Calculated properties

According to PET-OMat-S (machine-learned potential), Ba2Zn2SiPb (P-6m2, #187) has a volume of 30.8 Å³ per atom.
According to PBEsol, TaW2Cr (Imm2, #44) has a volume of 15.1 Å³ per atom.
According to r2SCAN0, Hf2TiS3Se3 (P3m1, #156) has a calculated smallest direct gap of 1.899 eV.
According to HSE06, LaRhZnGe2 (I-4m2) (remark: doubtful: it includes the strain energy of another functional's geometry) has a formation energy of -0.80 eV per atom.
According to r²SCAN, Hf3InB (Pm-3m, #221) (remark: doubtful: two programs disagree under PBEsol) has a phonon-limited resistivity at 300 K of 42.8 μΩ cm.
According to PBEsol+D3(BJ), In5P4Sb (I-4, #82) has an electron effective mass of 0.04 electron masses.
At the r²SCAN level, V2TaSi2 (P4/mbm, #127) shows a density of 8.115 g/cm³, a mean distance to the nearest neighbour of 2.454 Å, a lattice constant a of 6.564 Å, a lattice constant c of 3.219 Å and a mean distance from the Ta site to its 4 nearest neighbours of 2.584 Å.
According to r2SCAN+D3(BJ), 3R-tungsten disulfide (+1.5% [1-100]/[11-20] shear strain) (remark: without LO-TO splitting) has a highest zone-center phonon of 438 cm⁻¹. Experimentally, WS2 (P63/mmc) has a highest zone-centre phonon of 438 cm⁻¹ (at 300 K, by infrared reflectance, on a pressed pellet).
At the LDA level, MgZnTl2F6 (Fm-3m, #225) shows an electron effective mass of 0.42 electron masses.
At the PBEsol level, Mg2Zn4SSe2Te3 (Pm, #6) shows an electron effective mass of 0.13 electron masses.
At the MACE-MPA-0 (machine-learned potential) level, ScMn2Si2 (I4/mmm, #139) shows a shear modulus (Hill average) of 70.41 GPa, a Young's modulus (Hill average) of 175.1 GPa, an elastic constant C11 of 162.8 GPa, an elastic constant C12 of 86.81 GPa, an elastic constant C13 of 71.64 GPa and an elastic constant C33 of 248.4 GPa.
According to r²SCAN, Hf2TaCN2 (I4mm) has a density of 13.88 g/cm³, a mean distance to the nearest neighbour of 2.221 Å, a lattice constant a of 3.189 Å, a lattice constant c of 13.60 Å and a mean distance from the Ta site to its 6 nearest neighbours of 2.251 Å.
According to r2SCAN+D3(BJ), Zr2SSeTe2 (P3m1, #156) (-0.5% [11-20] uniaxial strain) has a lattice constant a of 3.852 Å, a lattice constant c of 12.85 Å, a density of 5.534 g/cm³, a mean distance to the nearest neighbour of 2.714 Å, a shortest distance from Zr to its first shell of neighbours of 2.561 Å and a longest distance from Zr to its first shell of neighbours of 2.908 Å.
According to HSE06, NaLiSn2I6 (R3, #146) has a calculated band gap of 2.47 eV.
According to HSE06, ScAgTe2 (P-3m1, #164) has a calculated smallest direct gap of 1.718 eV.
According to LAK, Co2IrSi3 (P4/mmm, #123) has a calculated band gap of 0.00 eV.
At the r²SCAN level, Ba3MgZn2Cu6 (C2/m, #12) shows a density of 5.679 g/cm³, a mean distance to the nearest neighbour of 2.669 Å, a lattice constant a of 7.594 Å, a lattice constant b of 13.15 Å, a lattice constant c of 6.090 Å and a β of the conventional cell of 114.3 °.
At the PET-OMat-S (machine-learned potential) level, ScInSe2 (P63/mmc, #194) (+2% biaxial strain parallel to (0001), zero out-of-plane strain) shows a lowest optical phonon at the zone centre (negative if imaginary) of 32.10 cm⁻¹.
At the r²SCAN level, MgCd3S2Se2 (R3m, #160) (under 4.5 GPa) shows a change in volume of -6.798 %.
At the PBEsol level, BaMgCu2 (R-3m, #166) (lattice fixed to that of BaMgAu2) shows a density of states within about 0.2 eV of the Fermi level of 0.555 states/eV per atom, a mean Fermi velocity of 5.467 10⁵ m/s, a Drude plasma energy (mean over directions) of 4.578 eV, a Drude plasma energy (in the basal plane) of 5.124 eV, a Drude plasma energy (along c) of 3.218 eV and a resistivity times mean free path, ρλ (mean over directions) of 15.31 10⁻¹⁶ Ω m².
According to PBEsol, La2Ir3Ge (R-3m, #166) has a volume of 18.6 Å³ per atom.
At the r²SCAN level, wurtzite gallium arsenide (P63mc, #186) ((11-20)-plane biaxial strain: -1.5%) shows an energy relative to the unstrained cell of 5.464 meV/atom and a mean in-plane stress, positive in tension of -2.499 GPa.
According to vdW-DF2, MnCr2S4 (manganese thiochromite) (P-1, #2) (lattice fixed to that of MnCr2Se4) has a magnetic moment of 0.00 μB per atom. Experimentally, unstrained MnCr2S4 (Fd-3m) has a saturation moment per atom of 0.1757 μB (single crystal, 1.8 K, SQUID magnetometry).
According to SevenNet-0 (machine-learned potential), NbS (niobium monosulfide) (P-6m2, #187) ((10-10)-plane biaxial strain: -1%) (remark: without LO-TO splitting) has a highest zone-center phonon of 282 cm⁻¹.
According to PBEsol, MnPt8 (I4/mmm, #139) (+6.75% [100]/[001] shear strain) has a magnetic moment of 0.48 μB per atom.
At the rMS-RPBEl level, MgCd2ZnS2O2 (Pm, #6) shows a calculated band gap of 1.41 eV.
According to PBEsol, AgCdInSe3 (Cm) has a formation energy of -0.42 eV per atom.
According to TM, Au5Cu (P4/mmm, #123) has a density of states within about 0.2 eV of the Fermi level of 0.269 states/eV per atom.
At the HSE06 level, Sn3GeSe4 (Cm) (at 1.5 GPa) shows a calculated smallest direct gap of 1.123 eV.
At the LDA level, MoGe2 (molybdenum digermanide) (P6222, #180) shows a volume of 14.5 Å³ per atom. Measurements on MoGe2 (Pnma) find a volume of 15.65 Å³/atom (diffraction).
At the PBEsol level, TiCo2Al2 (I4/mmm, #139) (under 2 GPa) (remark: without LO-TO splitting) shows a highest zone-center phonon of 342 cm⁻¹.
At the HSEsol level, Mn2Co3Al (Cmmm, #65) ((100)-plane biaxial strain: +2.25%) shows a density of states within about 0.2 eV of the Fermi level of 0.404 states/eV per atom, a spin polarisation near the Fermi level of -26.31 %, a largest spin moment on one atom of 3.764 μB, an energy relative to the unstrained cell of 6.417 meV/atom and a mean in-plane stress, positive in tension of 3.195 GPa.